According to CAM-B3LYP, Sr2AuN [R-3m] has a theoretical smallest direct gap of 4.088 eV.
At the hybrid DFT (HSE06) level, KNa2SbO4 [I-42m] (on the lattice of RbNa2SbO4) shows a theoretical smallest direct gap of 4.427 eV.
At the hybrid DFT (HSE06) level, Ga2AsPSe6Te2 [P1] shows a theoretical smallest direct gap of 1.365 eV.
According to DFT (r2SCAN), Cd2InSbO6 [R3] has a theoretical smallest direct gap of 1.455 eV.
According to B1WC, Rb2ZrBr6 [I4/m] has a theoretical smallest direct gap of 3.917 eV.
According to hybrid DFT (HSE06), HgGa2Se2Te2 [C2] has a theoretical smallest direct gap of 1.453 eV.
According to evGW@r²SCAN, Ba2LaTaSe6 [R-3] has a theoretical smallest direct gap of 1.745 eV.
According to AM05, B4 magnesium selenide has a theoretical smallest direct gap of 2.646 eV. In experiments on MgSe (zincblende, F-43m), the band gap is 4.0 eV.
At the hybrid DFT (HSE06) level, silver metasilicate (Ag2SiO3) [P21/c] shows a theoretical smallest direct gap of 1.850 eV.
At the HSE12 level, t-zirconium(IV) oxide shows a theoretical smallest direct gap of 6.307 eV. In experiments on ZrO2 (tetragonal, P42/nmc), the smallest direct gap is 5.87 eV (film, nanostructure, 5 nm layers in Al2O3 nanolaminate, Al2O3 absorption subtracted, optical transmission and reflection).
According to HSEsol, monoclinic disilver carbonate (at 12 GPa) has a theoretical smallest direct gap of 2.676 eV.
According to HSE06+D3, ZrS2Br2 [C2/m] (+2% biaxial strain in the (001) plane) has a theoretical smallest direct gap of 2.404 eV, an energy relative to the unstrained cell of 5.097 meV/atom and a mean in-plane stress, positive in tension of 1.542 GPa.
According to WC, Ba3Mg2Cu2As4 [P-3m1] (remark: doubtful: the gap is so narrow that the bands may be crossed or inverted) has a theoretical smallest direct gap of 0.372 eV.
At the DFT-PBEsol level, RbTlPdF3Br [Pm] shows a theoretical smallest direct gap of 1.378 eV.
According to r²SCANh, Mg2Zn3Se4Te [R3m] has a theoretical smallest direct gap of 1.660 eV.
At the hybrid DFT (HSE06) level, zinc monoxide (ZnO) (-2.25% biaxial strain in the (10-10) plane) shows a theoretical smallest direct gap of 2.516 eV. As measured, unstrained ZnO (P63mc) has a band gap of 3.37 eV (powder, 10 K, photoluminescence).
According to HSE12s, Al2BPAs2 [P3m1] has a theoretical smallest direct gap of 1.092 eV.
According to DD-r²SCANH, Ti3Si4C7 [R3m] (-2% biaxial strain in the (10-10) plane) has a theoretical smallest direct gap of 1.792 eV.
According to B3PW91, KNa2ZnH5 [Immm] has a theoretical smallest direct gap of 3.394 eV.
According to hybrid DFT (HSE06), SrFe2S4 [I4/m] (on the lattice of BaFe2S4) has a theoretical smallest direct gap of 2.827 eV and a largest spin moment on one atom of 3.692 μB.
At the DD-RSH-CAM level, CaMg2CdO4 [Cmmm] (+3% biaxial strain in the (001) plane, other dimensions held) shows a theoretical smallest direct gap of 5.445 eV.
According to DFT-PBEsol, zircon-type hafnium(IV) silicate (-3% uniaxial strain along [110]) has a theoretical smallest direct gap of 5.676 eV.
According to WC, CsZnTlF4 [I4mm] has a theoretical smallest direct gap of 4.353 eV.
At the rMS-RPBEl level, MgBe2F6 [P-31m] shows a theoretical smallest direct gap of 8.897 eV.
According to evGW0@r²SCAN, silicon(IV) oxide (SiO2) [C2] (-1.6% biaxial strain in the (010) plane) has a theoretical smallest direct gap of 9.268 eV. Experiment gives unstrained SiO2 (P42/mnm) an optical gap of 8.75 eV (single crystal, 290 K, optical absorption threshold).
According to SCAN, Ca6ZrS8 [Fm-3m] has a theoretical smallest direct gap of 2.471 eV.
At the rev-vdW-DF2 level, SrPb5Te6 [C2/m] (on the lattice of SrSn5Te6) shows a theoretical smallest direct gap of 1.020 eV.
According to HISS, CdZnSe2 [P63mc] has a theoretical smallest direct gap of 2.107 eV. Experiment gives CdZnSe2 (alloy, F-43m) a band gap of 2.1 eV (experimental value quoted from Adachi's 2009 compilation).
At the evGW0@PBEsol level, zinc-blende boron monophosphide [F-43m] (-3.6% biaxial strain in the (111) plane) shows a theoretical smallest direct gap of 3.780 eV. When BP (F-43m) is measured, the smallest direct gap is 4.25 eV (film, photo- and electroreflectance).
At the vdW-DF-cx level, YHBrI [P63mc] (at 1 GPa) shows a theoretical smallest direct gap of 3.228 eV.
At the hybrid DFT (HSE06) level, Rb2CsNbO4 [I-42m] shows a theoretical smallest direct gap of 4.952 eV.
At the GLLB-SC level, zinc-blende gallium mononitride [F-43m] (+3% uniaxial strain along [111]) shows a theoretical smallest direct gap of 2.623 eV. When unstrained GaN (zincblende, F-43m) is measured, the band gap is 3.23 eV (direct, modulated photoreflectance).